Calculated properties

With HSE, we obtain for Li2HfTiIr2Sn2 (P-4m2) a calculated direct gap E_g^dir of 2.09 eV, a calculated energy gap including spin-orbit interaction of 1.73 eV and a calculated SOC-corrected minimum direct gap of 2.04 eV.
With HSE, we obtain for the lithium barium nitride Li4BaN2 (I41/amd, no. 141) a calculated direct gap E_g^dir of 1.96 eV and a calculated energy gap including spin-orbit interaction of 1.59 eV.
Calculations on C19H16BrP (P21, no. 4) with HSE yield a calculated direct gap E_g^dir of 3.37 eV and a calculated energy gap including spin-orbit interaction of 3.37 eV.
With HSE, we obtain for the cesium molybdenum fluoride Cs2MoF7 (C2/c, no. 15) a calculated direct gap E_g^dir of 2.35 eV.
Calculations on the sodium bismuth neptunium sulfide Na3Bi2NpS6 (C2/m, no. 12) with HSE yield a calculated direct gap E_g^dir of 2.21 eV.
With HSE, we obtain for RbK3Au2Bi2 intermetallic (Pm, no. 6) a calculated direct gap E_g^dir of 1.50 eV, a calculated energy gap including spin-orbit interaction of 1.18 eV and a calculated SOC-corrected minimum direct gap of 1.45 eV.
Calculations on the mercury beryllium telluride Hg3BeTe4 (P-43m, no. 215) with HSE yield a calculated direct gap E_g^dir of 0.93 eV, a calculated energy gap including spin-orbit interaction of 0.63 eV and a calculated SOC-corrected minimum direct gap of 0.63 eV.
With HSE, we obtain for the rubidium thallium indium oxide Rb2TlInO4 (P2/m, no. 10) a calculated direct gap E_g^dir of 2.69 eV, a calculated energy gap including spin-orbit interaction of 2.46 eV and a calculated SOC-corrected minimum direct gap of 2.67 eV.
Calculations on the cesium manganese chloride Cs3MnCl6 (I4/mmm, no. 139) with HSE yield a calculated direct gap E_g^dir of 2.60 eV.
Calculations on the holmium protactinium selenide HoPaSe4 (C2/m, no. 12) with HSE (remark: 4f levels left out) yield a calculated direct gap E_g^dir of 1.98 eV, a calculated energy gap including spin-orbit interaction of 1.66 eV and a calculated SOC-corrected minimum direct gap of 1.80 eV.
With HSE, we obtain for bismuth trifluoride (BiF3) (P63/mmc, no. 194) a calculated direct gap E_g^dir of 6.79 eV, a calculated energy gap including spin-orbit interaction of 5.70 eV and a calculated SOC-corrected minimum direct gap of 5.72 eV.
Calculations on RbMgFeF6 (Imma) with HSE yield a calculated direct gap E_g^dir of 5.15 eV.
Calculations on half-Heusler TiNiGe (F-43m) with HSE yield a calculated direct gap E_g^dir of 1.85 eV and a calculated energy gap including spin-orbit interaction of 0.84 eV.
Calculations on C12H10CuN2O8 (P-1, no. 2) with HSE yield a calculated direct gap E_g^dir of 2.96 eV.
Calculations on magnesium triflate (MgC2S2O6F6) (R-3, no. 148) with GW (G₀W₀@r2SCAN) yield a calculated direct gap E_g^dir of 11.39 eV, a renormalisation factor Z at the valence-band maximum of 0.82 and a quasiparticle renormalization factor Z at the CBM of 0.88.
Calculations on NaSbTe2 (R-3m, no. 166) with HSE yield a calculated direct gap E_g^dir of 1.46 eV, a calculated energy gap including spin-orbit interaction of 0.97 eV and a calculated SOC-corrected minimum direct gap of 1.15 eV. As measured, NaSbTe2 (alloy, Fm-3m) has a band gap of 0.47 eV.